Simulation summary

Co3Ta2Si [P6_3/mmc] by DFT-r2SCAN => cell volume per atom 12.5 Å³/atom
SnCsBr3 [R3c] by DFT-r2SCAN => cell volume per atom 40.1 Å³/atom
BiPbO2F [Pnma] by r2SCAN+rVV10 => cell volume per atom 18.0 Å³/atom
BaCe2ZnS5 [I4/mcm] by DFT-r2SCAN => cell volume per atom 23.8 Å³/atom; vs expt.: volume = 23.74 Å³/atom (diffraction)
BiPd2O4 [I41/a] by DFT-PBE => cell volume per atom 12.9 Å³/atom
NpUSe5 [P4_2mc] by r2SCAN+rVV10 => cell volume per atom 23.1 Å³/atom
Ni4CoLaH6 [P3m1] by DFT-r2SCAN => cell volume per atom 8.7 Å³/atom
Be14Ni3Hf2 [R3m] by DFT-r2SCAN => cell volume per atom 9.6 Å³/atom
Cr3K2SbO8 [C2/m] by r2SCAN+U => cell volume per atom 14.1 Å³/atom
Cs5(O2)F5 [C2/m] by HSE06+D3 => cell volume per atom 26.4 Å³/atom
SeCl4SO3 [P-1] by r2SCAN+D4 => cell volume per atom 21.5 Å³/atom
RuCoMnSi [F-43m] by DFT-r2SCAN => cell volume per atom 11.9 Å³/atom
Mn3K2Br8 [R-3m] by r2SCAN+U+rVV10 => cell volume per atom 31.1 Å³/atom
Ga2Ni2VTi [P6_3/mmc] by DFT-r2SCAN => cell volume per atom 13.3 Å³/atom
RhScO3 [R-3], without spin polarization by DFT-r2SCAN => cell volume per atom 11.1 Å³/atom
NiPd2Zn [P4/mmm] by DFT-r2SCAN => cell volume per atom 13.4 Å³/atom